First-principles data

LiAlP2S6 [P-31c, No. 163] by HSE06+D3 -> formation energy per atom -0.76 eV/atom
HfNb2O7 [C2/c, No. 15] by hybrid DFT (HSE06) -> formation energy per atom -3.00 eV/atom
HfTi2O [Cmmm, No. 65] by DFT (r2SCAN) -> formation energy per atom -1.55 eV/atom
NdOs3IrSb12 [R-3, No. 148] by DFT (r2SCAN) -> formation energy per atom -0.31 eV/atom
hafnium titanate (HfTiO4) [P21212, No. 18] by r²SCAN+rVV10 -> formation energy per atom -3.58 eV/atom; vs measured: HfTiO4 (orthorhombic alpha-PbO2 type, disordered, Pbcn): formation enthalpy = -2034 kJ/mol (powder, 298 K, oxide-melt solution calorimetry with tabulated oxide enthalpies)
HfBeGe [P63/mmc, No. 194] by DFT (r2SCAN) -> formation energy per atom -0.58 eV/atom
LiLa2O2(AsO4) [P-1, No. 2] by DFT (r2SCAN) -> formation energy per atom -2.85 eV/atom
GeSbPSe [R3m, No. 160] by r²SCAN+rVV10 -> formation energy per atom -0.08 eV/atom
BaZn2Se3 [Pmn21] by r²SCAN+rVV10 -> formation energy per atom -1.22 eV/atom
MgAl3ON3 [Pmn21, No. 31] by DFT (r2SCAN) -> formation energy per atom -1.85 eV/atom
MgCdS2 [I-42d, No. 122] by DFT (r2SCAN) -> formation energy per atom -1.23 eV/atom
LiZrNiIn [F-43m, No. 216] by DFT (r2SCAN) -> formation energy per atom -0.46 eV/atom
Y2NCl2 [P-3m1, No. 164] by r²SCAN+D4 -> formation energy per atom -2.31 eV/atom
In4Te2Se [Pnnm] by r²SCAN+rVV10 -> formation energy per atom -0.42 eV/atom
LiMg7HgAu3Al4O16 [P2/m], no spin by r²SCAN+rVV10 -> formation energy per atom -2.54 eV/atom
GeSiTe3 [P-31m, No. 162] by r²SCAN+rVV10 -> formation energy per atom -0.07 eV/atom
BaBe2As2 [P-3m1, No. 164] by DFT (r2SCAN) -> formation energy per atom -0.67 eV/atom
Pd3GeO8 [R-3m, No. 166] by DFT (r2SCAN) -> formation energy per atom -0.75 eV/atom
Hf4C3 [R-3m, No. 166], no spin by DFT (r2SCAN) -> formation energy per atom -0.96 eV/atom
La2BeSiO6 [Fm-3m, No. 225] by DFT (r2SCAN) -> formation energy per atom -3.28 eV/atom
Cs3NaZr2Te3I6 [P63/mmc, No. 194] by r²SCAN+rVV10 -> formation energy per atom -1.36 eV/atom
PtGeSe [Pca21] by hybrid DFT (HSE06) -> formation energy per atom -0.67 eV/atom
Pb5BiTe6 [P-3m1] by vdW-DF-cx -> formation energy per atom -0.30 eV/atom
In2SbTe [P4/mmm] by r²SCAN+rVV10 -> formation energy per atom -0.25 eV/atom